Calculated properties

Formula & Space group & Case & Theory & Remark & Result & experimental value \\
\hline
CdSn$_2$As$_2$ & R$\bar{3}$m, rhombohedral & - & r²SCAN+rVV10 & - & V/N 24.2 Å3/atom & - \\
Ni2B & C2/m & - & SevenNet-0 (machine-learned potential) & - & bulk modulus K 222 GPa & Ni2B (I4/mcm): bulk modulus = 236.8 GPa (powder, high-pressure X-ray diffraction) \\
HfPd$_5$Al & P4/mmm, tetragonal & - & HSE12s & - & calculated electronic band gap 0.00 eV & - \\
rock-salt titanium mononitride & Fm$\bar{3}$m, cubic & -2.4% isotropic strain within the (111) plane & r²SCAN-L & - & mean density of states in a window of roughly ±0.2 eV centred on E$_F$ 0.416 states/eV per atom; average Fermi velocity 6.988 10⁵ m/s; strain-induced change in total energy 20.93 meV per atom; avg. in-plane stress (+ = tension) -15.07 GPa & - \\
MgLuAlO$_4$ & Imma, orthorhombic & uniaxial strain ∥ [010]: +1% & HSE06+BSE & - & index of refraction n at a wavelength of 589 nm accounting for electron-hole attraction 1.907 & - \\
Gd$_2$Ir$_3$Ga & R$\bar{3}$m, rhombohedral & - & HSE06 & - & mean density of states in a window of roughly ±0.4 eV centred on E$_F$ 0.411 states/eV per atom; spin polarisation near the Fermi level 7.57 %; maximum site-projected spin moment 7.118 Bohr magnetons & - \\
ordered Sn$_{0.25}$Si$_{0.625}$Ge$_{0.125}$ & Pm, monoclinic & - & r²SCAN+rVV10 & doubtful: the gap is so narrow that the bands may be inverted & electron effective mass 0.24 m₀ & - \\
ordered In$_{0.75}$Ga$_{0.25}$Sb & Pmm2, orthorhombic & - & r²SCAN+D4 & - & formation enthalpy -0.21 eV atom⁻¹ & - \\
AlGa$_2$Ge & P4/mmm, tetragonal & - & PBEsol & - & mass density 5.669 g/cm³; avg. NN distance r$_{NN}$ 2.751 Å; lattice constant a 3.891 Å; cell length c 4.626 Å; mean bond length between the Al site and its 12 nearest neighbours 2.932 Å & - \\
NbCuZn$_2$ & P4/mmm, tetragonal & - & HISS & - & mean density of states in a window of roughly ±0.2 eV centred on E$_F$ 0.279 states/eV per atom; average Fermi velocity 8.071 10⁵ m/s & - \\
tungsten monohydride & P6$_3$/mmc, hexagonal & -3% isotropic strain within the (0001) plane & HSE06 & - & V/N 8.4 Å3/atom & - \\
Ta$_5$Zn & P$\bar{6}$2m, hexagonal & - & HSE06 & - & mean density of states in a window of roughly ±0.2 eV centred on E$_F$ 1.050 states/eV per atom & - \\
A15 Nb$_3$Rh & - & -2% isotropic strain within the (111) plane & PBEsol & - & V/N 16.4 Å3/atom & unstrained Nb3Rh (Pm-3n): volume = 16.73 Å³/atom (diffraction) \\
Al$_7$P$_2$As$_3$N$_2$ & R3m, rhombohedral & - & HSE06 & - & formation enthalpy -0.55 eV atom⁻¹ & - \\
In$_3$GaAlAs$_5$ & R3m, rhombohedral & in the unit cell of In$_3$GaAlP$_5$ & GW (G0W0 from r²SCAN) & - & calculated electronic band gap 1.22 eV & - \\
K$_2$PtSe$_2$ & Immm, orthorhombic & - & LAK & - & V/N 27.6 Å3/atom & - \\
RbF2 & I4/mmm & - & AM05 & without LO-TO splitting & highest optical phonon frequency at Γ 419 cm⁻¹ & - \\
Pb3Ge2Si & P3m1 & - & r²SCAN+rVV10 & - & formation enthalpy 0.32 eV atom⁻¹ & - \\
MgGa$_2$GeO$_6$ & R3, rhombohedral & - & PBEsol & without LO-TO splitting & highest optical phonon frequency at Γ 674 cm⁻¹ & - \\
Ruddlesden-Popper Ba2ZrO4 & I4/mmm & -3% biaxial strain in the (001) plane & r2SCAN & - & ε$_⊥$ (normal to the (001) plane) 2.256 % & - \\
Zr$_2$InZn & P4/mmm, tetragonal & - & PBEsol & - & bulk modulus K 107 GPa & - \\
Al$_3$PAs$_2$ & Cmc2$_1$, orthorhombic & - & r2SCAN & without LO-TO splitting & highest optical phonon frequency at Γ 424 cm⁻¹ & - \\
Ba$_3$Sn$_2$O$_7$ & Cmmm, orthorhombic & biaxially strained by +2% in the (001) plane, cell otherwise fixed & PBEsol & - & strain-induced change in total energy 5.889 meV per atom; avg. in-plane stress (+ = tension) 2.786 GPa & - \\
Hf$_2$Ta$_2$CN & Cmmm, orthorhombic & - & PBEsol & - & formation enthalpy -0.86 eV atom⁻¹ & - \\